DFT (LDA) run on GaAl3As2Sb2 [P3m1, no. 156], (11-20) slab, 8.3 Å thick layer finished: electron affinity (EA) = 3.8 eV
DFT-HSE06 run on MgTa2O6 [P42/mnm], Sn substituting for Ta, 1 in 8 finished: theoretical maximum gap around the Fermi energy = 4.394 eV, theoretical energy of the lowest unoccupied state relative to the highest occupied state = 0.000 eV [experiment: MgTa2O6 (P42/mnm): optical gap 4.28 eV (at an unstated temperature, from the absorption edge in transmission, on a single crystal)]
DFT-r2SCAN run on Ti3Ni4Ge2Sn2 [Immm, no. 71] finished: average volume per atom = 15 Å³/atom
SevenNet-0 (machine-learned potential) run on NbWSi2C4 [P3m1, no. 156], neutral W monovacancy (V_{W}), 32-atom supercell, referenced to the pure elements finished: energy of formation = 4.3 eV
DFT-r2SCAN run on BN [F-43m, no. 216], substitutional F on the N site (F_{N}), 1 in every 16 substituted finished: 589 nm reflectivity = 25.55 %, extinction coefficient k at 589 nm = 1.219, real part of the complex refractive index at 193 nm = 2.188, extinction coefficient k at 193 nm = 0.065
DFT-PBEsol run on Sc5AuCu4 [P4/mmm, no. 123], (101) slab, 12.7 Å thick layer finished: E_vac − EF = 3.7 eV
DFT (LDA) run on CrP2 [C2/m, no. 12], (100) slab, 7.1 Å thick layer (remark: doubtful: it includes the strain energy of another functional's geometry) finished: surface energy γ = 1.8 J/m^2
DFT-HSE06 run on Na2Tl3Br5 [C2/m, no. 12] finished: ΔEf = -1.3 eV per atom
SevenNet-0+D3(BJ) (machine-learned potential) run on Cd2HgZnSe4 [Amm2, no. 38], substitutional Al on the Cd site (Al_{Cd}), 1 in every 8 substituted finished: substitutional energy = -0.8 eV
PBEsol+DMFT run on Sc5CoAg4 [P4/mmm, no. 123] finished: theoretical E_gap = 0.0 eV
DFT-HSE06 run on Na2MnSiSe4 [P-4] finished: theoretical maximum gap around the Fermi energy = 3.097 eV, theoretical energy of the lowest unoccupied state relative to the highest occupied state = 3.097 eV, largest atomic spin magnetic moment = 4.462 μB
r²SCAN+SOC run on MnIr3 [Pm-3m, no. 221], (111) slab, 4.4 Å thick layer finished: N(E) within ~0.2 eV of EF = 0.895 states/eV per atom, largest atomic spin magnetic moment = 4.010 μB, largest magnitude of the atomic orbital moment μL = 0.090 μB